Computed values

We ran DFT (PBEsol) on Bi2RuCoO6 in P4/mmm, #123 and found that its formation energy per atom is -0.90 eV atom⁻¹. When HfMn2 in P6_3/mmc, #194 is calculated with MACE-MPA-0 (machine-learned potential), the formation energy per atom is -0.31 eV atom⁻¹. In experiments on HfMn2 (P63/mmc), the formation enthalpy is -61 kJ/mol (give or take 0.021, by direct synthesis calorimetry). When Mg4SnGeSi2N8 in P1, #1 is calculated with PET-OMAD-S (machine-learned potential), the formation energy per atom is -0.92 eV atom⁻¹. We ran rev-vdW-DF2 on CaZnBr4 in P2/m and found that its formation energy per atom is -1.66 eV atom⁻¹.